{"formula": "2H-cadmium iodide", "sg": "P-3m1", "xc": "PBE+D3(BJ)", "lattice constant a [Å]": 4.241, "lattice constant c [Å]": 6.816, "density [g/cm³]": 5.728, "mean distance to the nearest neighbour [Å]": 2.997, "mean spacing of the layers [Å]": 6.816, "observed": "a = 4.25 Å (CdI2 type), density 5.67 g/cm³ (α (C6))"}
{"formula": "Zr2AlN MAX phase", "case": "substitutional indium on the aluminum site, 1 in every 8 substituted", "xc": "DFT-PBE", "lattice constant a [Å]": 3.259, "lattice constant c [Å]": 14.48, "mean distance from the doped site to its 12 nearest neighbours [Å]": 3.151, "change in volume per atom [%]": 0.899}
{"formula": "GeC3O8", "sg": "C2", "case": "N substituting for O (site 4 of 4), 6.25% N", "xc": "DFT-PBEsol", "lattice constant a [Å]": 5.897, "lattice constant b [Å]": 5.872, "lattice constant c [Å]": 6.151, "mean distance from the doped site to its nearest neighbour [Å]": 1.458, "change in volume per atom [%]": 0.037}
{"formula": "tetragonal Hf1 O8 Si1 Zn4", "sg": "I-4", "xc": "DFT-PBEsol", "lattice constant a [Å]": 7.154, "lattice constant c [Å]": 6.784}
{"formula": "trigonal N6 Nb2 Ta3 V1", "sg": "P3", "xc": "DFT-PBE", "lattice constant a [Å]": 5.193, "lattice constant c [Å]": 5.751}
{"formula": "GeBiSbTe4", "sg": "R3m", "xc": "rVV10", "lattice constant a [Å]": 4.391, "lattice constant c [Å]": 42.01}
{"formula": "trigonal Hf2 N3 Nb1", "sg": "P-3m1", "xc": "DFT-PBE", "lattice constant a [Å]": 3.188, "lattice constant c [Å]": 7.756, "density [g/cm³]": 11.96, "mean distance to the nearest neighbour [Å]": 2.233, "shortest distance between two atoms [Å]": 2.216}
{"formula": "monoclinic Bi2 Rh3 S2", "sg": "C2/m", "xc": "DFT-PBEsol", "lattice constant a [Å]": 11.28, "lattice constant b [Å]": 8.307, "lattice constant c [Å]": 7.908, "β of the conventional cell [°]": 133.3, "observed": "a = 11.291, b = 8.378, c = 7.942 Å (parkerite-type monoclinic, room-temperature phase, 293 K, single crystal XRD, on the paper's own axes)"}
{"formula": "trigonal ordered W0.5Mo0.5Al5", "sg": "P312", "case": "substitutional lead on the aluminum site (site 2 of 5), 1 in every 30 substituted", "xc": "DFT-PBE", "lattice constant a [Å]": 4.966, "lattice constant c [Å]": 8.918, "mean distance from the doped site to its 12 nearest neighbours [Å]": 2.912, "change in volume per atom [%]": 2.603}
{"formula": "zinc-blende CdTe", "sg": "F-43m", "case": "Bi substituting for Te, 1 in 16", "xc": "DFT-r2SCAN", "lattice constant a [Å]": 6.565, "mean distance from the doped site to its 4 nearest neighbours [Å]": 2.844, "change in volume per atom [%]": 0.330}
{"formula": "tetragonal Ir1 Mo3", "sg": "P4_2/mmc", "case": "substitutional tungsten on the molybdenum site (site 2 of 2), (001)-oriented, in-plane biaxial strain of -1.2%, 1 of 24 sites doped", "xc": "DFT-PBEsol", "lattice constant a [Å]": 4.881, "lattice constant c [Å]": 4.988, "mean distance from the doped site to its 14 nearest neighbours [Å]": 2.856, "change in volume per atom [%]": 0.137}
{"formula": "rhombohedral B6 Ta2 V1", "sg": "R-3m", "xc": "DFT-r2SCAN", "lattice constant a [Å]": 5.294, "lattice constant c [Å]": 9.727}
{"formula": "monoclinic Hf1 N4 Si2", "sg": "Cc", "case": "substitutional oxygen on the nitrogen site (site 1 of 4), 1 in every 16 substituted", "xc": "DFT-PBE", "lattice constant a [Å]": 6.266, "lattice constant b [Å]": 9.721, "lattice constant c [Å]": 5.703, "mean distance from the doped site to its 2 nearest neighbours [Å]": 1.804, "change in volume per atom [%]": 0.516}
{"formula": "tetragonal stannous fluoride", "xc": "DFT-PBEsol", "lattice constant a [Å]": 5.049, "lattice constant c [Å]": 8.183, "density [g/cm³]": 4.990, "mean distance to the nearest neighbour [Å]": 2.127, "mean distance from Sn to its 4 nearest neighbours [Å]": 2.225, "observed": "SnF2 (monoclinic, C2/c): density 4.78 g/cm³ (292 K)"}
{"formula": "TaW2", "sg": "Fmmm", "xc": "DFT-PBE", "lattice constant a [Å]": 3.216, "lattice constant b [Å]": 4.574, "lattice constant c [Å]": 13.63, "density [g/cm³]": 18.18, "mean distance to the nearest neighbour [Å]": 2.750, "shortest distance between two atoms [Å]": 2.728}
{"formula": "YZnAsO", "sg": "P4/nmm", "xc": "DFT-PBE", "lattice constant a [Å]": 3.965, "lattice constant c [Å]": 8.938, "observed": "a = 3.943, c = 8.843 Å (powder)"}
{"formula": "TiPBr", "sg": "P3m1", "case": "Ge substituting for P, 1 in 9", "xc": "r²SCAN+D3(BJ)", "lattice constant a [Å]": 3.525, "lattice constant c [Å]": 6.075, "mean distance from the doped site to its 3 nearest neighbours [Å]": 2.569, "change in volume per atom [%]": -0.213}
{"formula": "triclinic Ga5 In1 P6", "sg": "P1", "xc": "DFT-PBE", "lattice constant a [Å]": 3.931, "lattice constant b [Å]": 6.477, "lattice constant c [Å]": 10.42}
{"formula": "HfTi2N3", "sg": "P-3m1", "case": "Se substituting for N (next to 3 Hf and 3 Ti), 8.33% Se", "xc": "DFT-PBEsol", "lattice constant a [Å]": 3.120, "lattice constant c [Å]": 7.563, "mean distance from the doped site to its 6 nearest neighbours [Å]": 2.436, "change in volume per atom [%]": 6.040}
{"formula": "LiNbO3-type lithium tantalate", "case": "substitutional ruthenium on the tantalum site, 1 in every 8 substituted", "xc": "DFT-PBEsol", "lattice constant a [Å]": 5.127, "lattice constant c [Å]": 13.71, "mean distance from the doped site to its 6 nearest neighbours [Å]": 1.951, "change in volume per atom [%]": -0.883}
{"formula": "NbSi3C4", "sg": "P3m1", "case": "P substituting for Si (site 2 of 3), 1 in 12", "xc": "DFT-r2SCAN", "lattice constant a [Å]": 3.118, "lattice constant c [Å]": 10.66, "mean distance from the doped site to its 4 nearest neighbours [Å]": 1.820, "change in volume per atom [%]": -0.608}
{"formula": "monoclinic Al1 S2 Se2 V1", "sg": "Pm", "xc": "PBE+D3(BJ)", "lattice constant a [Å]": 5.752, "lattice constant b [Å]": 3.293, "lattice constant c [Å]": 6.024, "density [g/cm³]": 4.366, "mean distance to the nearest neighbour [Å]": 2.378, "β of the conventional cell [°]": 90.53}
{"formula": "tetragonal Ga1 Hf2", "sg": "I4/mcm", "xc": "DFT-PBE", "lattice constant a [Å]": 6.703, "lattice constant c [Å]": 5.295, "density [g/cm³]": 11.92, "mean distance to the nearest neighbour [Å]": 2.791, "mean distance from Ga to its 10 nearest neighbours [Å]": 2.820, "observed": "a = 6.69, c = 5.294 Å (diffraction)"}
{"formula": "monoclinic ordered GaTe0.5Se0.25S0.25", "sg": "Cm", "xc": "PBE+D3(BJ)", "lattice constant a [Å]": 16.30, "lattice constant b [Å]": 3.906, "lattice constant c [Å]": 6.687, "density [g/cm³]": 5.050, "mean distance to the nearest neighbour [Å]": 2.480, "β of the conventional cell [°]": 94.90}
{"formula": "trigonal In1 N3 Sc1 Y1", "sg": "P3m1", "case": "substitutional mercury on the indium site, 1 in every 4 substituted", "xc": "DFT-r2SCAN", "lattice constant a [Å]": 3.358, "lattice constant c [Å]": 8.012, "mean distance from the doped site to its 6 nearest neighbours [Å]": 2.441, "change in volume per atom [%]": 1.026}
{"formula": "CoNiSi4", "sg": "P4/mmm", "xc": "DFT-PBEsol", "lattice constant a [Å]": 3.771, "lattice constant c [Å]": 5.332}
{"formula": "cubic palladium diselenide (PdSe2)", "sg": "Pa-3", "xc": "DFT-PBE", "lattice constant a [Å]": 6.268, "density [g/cm³]": 7.132, "mean distance to the nearest neighbour [Å]": 2.501, "mean distance from Se to its 4 nearest neighbours [Å]": 2.579, "observed": "PdSe2 (distorted pyrite-type orthorhombic, Pbca): density 6.77 g/cm³"}
{"formula": "TiSnSSe3", "sg": "Pm", "xc": "r²SCAN+D3(BJ)", "lattice constant a [Å]": 6.026, "lattice constant b [Å]": 3.639, "lattice constant c [Å]": 6.454, "β of the conventional cell [°]": 90.71}
{"formula": "cubic Au1 Nb3", "sg": "Pm-3n", "xc": "DFT-PBEsol", "lattice constant a [Å]": 5.170, "observed": "a = 5.203 Å (A15, arc-melted, annealed 1 week at 1400 C)"}
{"formula": "monoclinic Hf2 Se3 Te3 Zr1", "sg": "Cm", "case": "substitutional arsenic on the tellurium site (next to 3 Hf), dopant: As, 16.7%", "xc": "PBE+D3(BJ)", "lattice constant a [Å]": 14.23, "lattice constant b [Å]": 3.773, "lattice constant c [Å]": 9.040, "mean distance from the doped site to its 3 nearest neighbours [Å]": 2.650, "change in volume per atom [%]": -3.388}
{"formula": "rhombohedral Al2 C3 Zr5", "sg": "R-3m", "xc": "DFT-PBEsol", "lattice constant a [Å]": 3.302, "lattice constant c [Å]": 51.47}
{"formula": "rhombohedral ordered RuGe0.2Si0.8", "sg": "R-3m", "xc": "DFT-PBEsol", "lattice constant a [Å]": 4.142, "lattice constant c [Å]": 25.40}